Calculated properties

Compound & Space group & System & lab value & Method & Remark & Result \\
\hline
Sc$_2$ZrCo intermetallic & Pnma & - & - & anisotropic Eliashberg theory in r2SCAN & - & T$_c$ (anisotropic Eliashberg, r2SCAN, any SOC correction included) 5.0 K \\
Tb$_2$SeS$_2$ & Pnma & - & - & r²SCAN & - & crystallographic density D$_x$ 6.77 g/cm3; energy above the convex hull of competing phases -4 meV/atom \\
Bi2InTaO7 & Imma & (110) surface & - & r²SCAN & perhaps lowered by a distortion & surface energy γ 0.92 J/m2 \\
KSb$_2$Se$_4$ & P$\bar{1}$ & - & - & r2SCAN's bands fitted to HSE06's (with spin-orbit coupling) & - & E$_g$ of the adopted band structure in HSE06 with spin-orbit interaction 1.59 eV \\
CoNi$_6$Al intermetallic & P4/mmm & - & - & r²SCAN & - & calculated band gap 0.00 eV \\
digallium pentatelluride & C2/m & - & - & HSE06+D3 & - & formation energy -0.27 eV per atom \\
Zr$_2$Se (zirconium selenide) & Pnnm & - & volume 19.91 Å³/atom (diffraction) & r2SCAN+rVV10 & - & cell volume per atom 20.1 A^3/atom \\
Ba$_3$IrO$_7$ (barium iridium oxide) & P4/mbm & - & - & r²SCAN & the magnetic order is undecided & maximum magnetic moment on an individual atom 0.44 Bohr magnetons; μ$_{0M}$ 0.07 T; Fermi-level spin polarization magnitude 100 %; min(E$_{non}$-FM) − E$_{FM}$ 3 meV per magnetic atom \\